Simulation summary

CaO4 (C2/c); SevenNet-l3i5 (machine-learned potential) (remark: doubtful: it relaxed to a cell whose proportions differ from the given one's by over 8%; without LO-TO splitting); highest phonon wavenumber at q = 0 (without LO–TO splitting): 1198 1/cm
Cu1 Ni1 O3 Se1 Sr2 (No. 129); MACE-MPA-0 (machine-learned potential) (remark: without LO-TO splitting); highest phonon wavenumber at q = 0 (without LO–TO splitting): 500 1/cm
Nb₄Ag₃ intermetallic (No. 191); PBEsol (remark: without LO-TO splitting); highest phonon wavenumber at q = 0 (without LO–TO splitting): 308 1/cm
Li₃InSc₈Ni₄ intermetallic (No. 139); PET-OMat-S (machine-learned potential) (remark: without LO-TO splitting); highest phonon wavenumber at q = 0 (without LO–TO splitting): 335 1/cm
C9H5F3MoO3 (P1), at 2 GPa; r2SCAN+D3(BJ) (remark: without LO-TO splitting); highest phonon wavenumber at q = 0 (without LO–TO splitting): 3300 1/cm [experimental value: C9H5F3MoO3 (P1) at ambient pressure: highest zone-centre phonon 3126 cm⁻¹ (ATR infrared spectroscopy)]
barium gallium germanide (Ba₃Ga₂Ge₂) (No. 71); HISS (remark: without LO-TO splitting); highest phonon wavenumber at q = 0 (without LO–TO splitting): 252 1/cm
MgRuGa intermetallic (No. 38); HSE06 (remark: without LO-TO splitting); highest phonon wavenumber at q = 0 (without LO–TO splitting): 371 1/cm
AlPS2Se2 (P1); HSE06 (remark: without LO-TO splitting); highest phonon wavenumber at q = 0 (without LO–TO splitting): 538 1/cm
weberite-type La₃NbO₇ (No. 62), +2.4% biaxial strain in the (100) plane, other dimensions held; r²SCAN (remark: without LO-TO splitting); highest phonon wavenumber at q = 0 (without LO–TO splitting): 820 1/cm
hafnium tantalum nitride (HfTa₂N) (No. 129); PET-OMAD-S (machine-learned potential) (remark: without LO-TO splitting); highest phonon wavenumber at q = 0 (without LO–TO splitting): 538 1/cm
manganese molybdenum phosphide (MnMoP₂) (No. 194); PBEsol (remark: without LO-TO splitting); highest phonon wavenumber at q = 0 (without LO–TO splitting): 417 1/cm
calcium niobium oxide (Ca₂NbO₄) (No. 139); HSE06 (remark: without LO-TO splitting); highest phonon wavenumber at q = 0 (without LO–TO splitting): 689 1/cm
PtPdHgIn intermetallic (No. 47); PET-OMAD-S (machine-learned potential) (remark: without LO-TO splitting); highest phonon wavenumber at q = 0 (without LO–TO splitting): 167 1/cm
Co2In3 (P-3m1); PET-OMat-S (machine-learned potential) (remark: without LO-TO splitting); highest phonon wavenumber at q = 0 (without LO–TO splitting): 216 1/cm
lithium zinc titanium oxide (Li₂ZnTi₃O₈) (No. 198), -1.6% biaxial strain in the (001) plane; PBEsol (remark: without LO-TO splitting); highest phonon wavenumber at q = 0 (without LO–TO splitting): 720 1/cm
hexagonal indium mononitride; WC (remark: without LO-TO splitting); highest phonon wavenumber at q = 0 (without LO–TO splitting): 564 1/cm [experimental value: InN (F-43m): highest zone-centre phonon 457 cm⁻¹ (film, Raman scattering)]
Ag2 Sb1 Se4 Sn1 (No. 10); PET-OMat-S (machine-learned potential) (remark: without LO-TO splitting); highest phonon wavenumber at q = 0 (without LO–TO splitting): 162 1/cm
potassium thallium bromide (K₃Tl₂Br₅) (No. 139); MACE-MPA-0 (machine-learned potential) (remark: without LO-TO splitting); highest phonon wavenumber at q = 0 (without LO–TO splitting): 141 1/cm
MgNbRuAl intermetallic (No. 216); vdW-DF (remark: without LO-TO splitting); highest phonon wavenumber at q = 0 (without LO–TO splitting): 354 1/cm
Mo4CrAlN2 (P-6m2); MACE-MPA-0 (machine-learned potential) (remark: doubtful: it relaxed to a cell whose proportions differ from the given one's by over 8%; without LO-TO splitting); highest phonon wavenumber at q = 0 (without LO–TO splitting): 429 1/cm
Ru₂FeAl intermetallic (No. 225); MACE-MPA-0 (machine-learned potential) (remark: not the ground state; without LO-TO splitting); highest phonon wavenumber at q = 0 (without LO–TO splitting): 295 1/cm
Al₂Mo₅ intermetallic (No. 12); PET-OMAD-S (machine-learned potential) (remark: without LO-TO splitting); highest phonon wavenumber at q = 0 (without LO–TO splitting): 337 1/cm
Bi1 Ca2 O6 Sb1 (No. 12); SevenNet-l3i5 (machine-learned potential) (remark: without LO-TO splitting); highest phonon wavenumber at q = 0 (without LO–TO splitting): 650 1/cm
anti-CdCl2-type Cs2O (R-3m), -1.5% biaxial strain in the (0001) plane; PET-OMat-S (machine-learned potential) (remark: without LO-TO splitting); highest phonon wavenumber at q = 0 (without LO–TO splitting): 272 1/cm